Volume: theory against experiment

alpha-Ca: expt.: 43.34 Å³/atom (diffraction); 43.63 Å³/atom (299 K, diffraction); 43.93 Å³/atom (298 K, diffraction) | calculated: PBE0 43.69 Å³/atom; DFT-r2SCAN 43.15 Å³/atom; DFT-PBEsol 40.58 Å³/atom
beta-RuP4 (P-1): expt.: 15.44 Å³/atom (diffraction) | calculated: DFT-r2SCAN 15.61 Å³/atom; DFT (LDA) 15.08 Å³/atom; DFT-PBEsol 15.32 Å³/atom
K2CuGa3Se6 (C2/c): expt.: 26.18 Å³/atom (293 K, diffraction) | calculated: DFT (LDA) 24.64 Å³/atom; DFT-HSE06 26.77 Å³/atom; DFT-r2SCAN 26.34 Å³/atom
C10H9NO2 (P21): expt.: 9.85 Å³/atom (294 K, diffraction) | calculated: PET-OMAD-S+D3(BJ) (machine-learned potential) 9.305 Å³/atom; r2SCAN+D3(BJ) 9.435 Å³/atom; BEEF-vdW 10.51 Å³/atom
C3H14N2O11S2U (P-1): expt.: 9.16 Å³/atom (150 K, diffraction) | calculated: r2SCAN+rVV10 8.96 Å³/atom
α-P4S3: expt.: 24.29 Å³/atom (diffraction) | calculated: DFT (LDA) 21.83 Å³/atom; DFT-HSE06 31.45 Å³/atom; DFT-PBE 34.55 Å³/atom
hcp Pb (P63/mmc): expt.: 29.31 Å³/atom (diffraction) | calculated: DFT-PBEsol 29.86 Å³/atom; DFT-PBE 31.77 Å³/atom; DFT-r2SCAN 30.94 Å³/atom
Ba2Zr6BCl17 (I4/m): expt.: 25.01 Å³/atom (diffraction) | calculated: r2SCAN+rVV10 24.74 Å³/atom; DFT-PBEsol 24.83 Å³/atom; PET-MAD-S 1.6 (machine-learned potential) 26.12 Å³/atom